Pb4SSe3 (P4/mmm), (110) surface, 15.1 Å film | HSE06 | conduction band minimum below the vacuum level: 3.50 eV
BiSbTe₃ (R3m), freestanding sheet, 3 monolayers | revPBE+D3(BJ) (remark: doubtful) | conduction band minimum below the vacuum level: 4.34 eV
In₂GaP₃ (P3m1), (11-20) facet, 4.1 Å slab | HSE06@PBE | conduction band minimum below the vacuum level: 3.39 eV
SnPtS2Se2 (C2/m), sheet, 2 layers | PBE+D3(BJ) | conduction band minimum below the vacuum level: 4.81 eV
Ta₂AsP (Imm2), (010) facet, 3.4 Å slab | PBE | conduction band minimum below the vacuum level: 4.74 eV
α-quartz GeO₂ (P3₂21), (0001) facet, 9.5 Å slab | HSE06@PBE | conduction band minimum below the vacuum level: 4.18 eV
Sb₂Se₂Te (R3m), freestanding sheet, number of layers: 1 | r²SCAN+D4 (remark: doubtful) | conduction band minimum below the vacuum level: 4.08 eV
MgGeN₂ (P3m1), (11-20) facet, 6.4 Å slab | vdW-DF-C09 | conduction band minimum below the vacuum level: 3.83 eV
rocksalt CsCl, (001) facet, 13.8 Å slab | HSE06 | conduction band minimum below the vacuum level: 0.82 eV
PbBr₂ (P-3m1), freestanding sheet, 2 monolayers | PBE | conduction band minimum below the vacuum level: 4.24 eV
In₂AlAs₂Sb (Imm2), (100) facet, 6.4 Å slab | LDA | conduction band minimum below the vacuum level: 4.92 eV
Mg₂SnS₃ (Immm), (010) facet, 11.0 Å slab | r2SCAN | conduction band minimum below the vacuum level: 2.43 eV
anatase-type SnO₂ (I4₁/amd), (110) facet, 7.1 Å slab | r2SCAN | conduction band minimum below the vacuum level: 5.04 eV; vs lab value: SnO2 (P42/mnm): electron affinity 4.45 eV
HfTiO4 (I41md), (110) surface, 7.1 Å film | PBEsol+U | conduction band minimum below the vacuum level: 4.81 eV
ZnO, (11-20) facet, 9.9 Å slab | HSE06@PBE | conduction band minimum below the vacuum level: 4.75 eV; vs lab value: electron affinity 4.38 eV ((11-20) face)
SnSSe (P2₁/m), freestanding sheet, number of layers: 1 | HSE06+D3(BJ) | conduction band minimum below the vacuum level: 5.02 eV